Calculated properties

bismuth iron chromium oxide (#4) / r2SCAN+U / mass per unit volume 8.55 g cm⁻³ / E$_{compound}$ − E$_{competing}$ phases 24 meV atom⁻¹
BaLaO2 (I41/amd) / r2SCAN / polarised reflectance contrast ΔR at 633 nm 13 points / redness minus yellowness (a* − b*) 9.0
bismuth triborate (#29) / r2SCAN with the gap of HSE06, with independent particles / largest principal refractive index in the long-wavelength limit 2.02 / single-oscillator energy E$_{0}$ 9.7 eV
strontium tantalum oxide Sr$_{3}$Ta$_{2}$O$_{8}$ (#15) / r2SCAN / bulk modulus 95 GPa
calcium bismuth vanadium oxide Ca$_{2}$BiVO$_{6}$ (#36) / phonons at Γ and the response to a field (r2SCAN) / AMSET input static dielectric constant ε$_{0}$ 12.4 / effective phonon energy for polar optical scattering 51 meV
Sc2SnS5 (C2/m) / a learned potential, Reuss's bound at 300 K, on a structure that the potential relaxed and DFT didn't / MLFF Reuss bound on the bulk modulus at room temperature 41.1 GPa
strontium cadmium iridium oxide Sr$_{2}$CdIrO$_{6}$ (#14), (011) surface plane / r2SCAN / IP 4.23 eV
C14 Laves phase ScTc$_{2}$ (#194) / anisotropic Eliashberg theory in PBEsol / superconducting critical temperature T$_{c}$ (anisotropic Migdal–Eliashberg) 20.3 K [experimental value: superconducting temperature 10.9 K]
indium oxide In$_{14}$O$_{15}$ (#8), (102) surface plane / r2SCAN / surface energy 0.72 J m-2
Fe4CoGa2 (R-3m) / r2SCAN / shear modulus G 65 GPa / Young's modulus of elasticity 170 GPa
intermetallic BaSrHgSn (#129) / r2SCANh / ΔE$_{f}$ -0.76 eV atom⁻¹
ScPTe (#129) / r2SCAN+D4 / net magnetization 0.00 Bohr magnetons per atom
ZnInNS (#160), temperature: 300, grain: 20 / r2SCAN+rVV10 / r2SCAN BTE lattice thermal conductivity along c at room temperature 18.46 W/(m K)
inverse spinel nickel manganite (#91), double counting: following, bands: r2scan, kelvin: 600, wavelength: 633 / r2SCAN+DMFT at 600 K with no U on the anions, paramagnetic, at long wavelengths (remark: with a gap that is probably too wide) / long-wavelength refractive index from DMFT 2.10
SmHgW2O8 (P-1) / r2SCAN (remark: 4f levels left out) / computed minimum direct band gap 3.31 eV / computed band gap including spin-orbit coupling 3.16 eV
magnesium nickel oxide MgNiO$_{2}$ (#123), temperature: 300, grain: 20 / Boltzmann equation in the hybrid HSE06 / HSE06 mean relative line width of the phonon modes at room temperature from the Peierls-Boltzmann equation 1.11 % / ratio of coherences' conductivity κ$_{C}$ to total lattice thermal conductivity at room temperature (Boltzmann equation, HSE06) 0.64 %
BSO$_{4}$F (#143) / r2SCAN, of the electrons alone, at long wavelengths / birefringence δ 0.094 / refraction index 1.464
indium aluminum phosphide InAlP$_{2}$ (#31) / r2SCAN / mass per unit volume 3.68 g cm⁻³ / E$_{compound}$ − E$_{competing}$ phases 9 meV atom⁻¹ / atomization energy per atom 3.74 eV atom⁻¹
intermetallic LaPt$_{4}$Cu (#187) / r2SCAN / mass per unit volume 15.02 g cm⁻³ / E$_{compound}$ − E$_{competing}$ phases 14 meV atom⁻¹ / atomization energy per atom 5.87 eV atom⁻¹ / D(E$_{F}$) 0.83 per eV per atom
RaAg2GeS4 (I222) / r2SCAN / shear modulus G 16 GPa / Young's modulus of elasticity 43 GPa
Nb19Ge5 (P-3) / r2SCAN / net magnetization 0.00 Bohr magnetons per atom
BaGe$_{2}$P$_{2}$ (#166) / r2SCAN / mean atomic volume 23.7 A^3/atom [experimental value: BaGe2P2 (P42mc): volume 24.66 Å³/atom (diffraction)]
intermetallic TaNbRe$_{2}$(110) surface (#225) / r2SCAN / surface energy 3.31 J m-2
sodium iron aluminum hydride NaFeAlH$_{6}$ (#149) / r2SCAN+rVV10 / mass per unit volume 2.37 g cm⁻³ / E$_{compound}$ − E$_{competing}$ phases -48 meV atom⁻¹ / atomization energy per atom 2.86 eV atom⁻¹